DFT results

| Crystal | Symmetry | System | measured | Theory | Result |
|---|---|---|---|---|---|
| CeIr5 | P6/mmm | at 5 GPa | CeIr5 (P6/mmm) at ambient pressure: a = 5.282, c = 4.328 Å (diffraction) | r2SCAN meta-GGA | lattice constant a 5.224 Å; lattice constant c 4.317 Å; density 17.92 g/cm³; mean distance to the nearest neighbour 2.686 Å; shortest distance from Ir to its first shell of neighbours 2.612 Å; longest distance from Ir to its first shell of neighbours 2.633 Å |
| monoclinic ordered Mg0.125Zn0.875O | Cm, No. 8 | +2% axial strain in the [100] direction | - | DFT (PBEsol) | lattice constant a 22.02 Å; lattice constant b 3.226 Å; lattice constant c 5.583 Å; density 5.306 g/cm³; mean distance to the nearest neighbour 1.975 Å; shortest distance from Mg to its first shell of neighbours 1.963 Å |
| orthorhombic ordered SnCdSe0.5Te1.5 | Pmm2, No. 25 | +1.2% axial strain in the [001] direction | - | rev-vdW-DF2 | lattice constant a 4.296 Å; lattice constant b 12.33 Å; lattice constant c 4.391 Å; density 6.599 g/cm³; mean distance to the nearest neighbour 2.996 Å; shortest distance from Sn to its first shell of neighbours 2.896 Å |
| orthorhombic Li1 Na5 S6 | Amm2, No. 38 | - | - | DFT (PBE) | lattice constant a 5.317 Å; lattice constant b 13.13 Å; lattice constant c 7.578 Å; density 1.973 g/cm³; mean distance to the nearest neighbour 2.499 Å; shortest distance from Li to its first shell of neighbours 2.710 Å |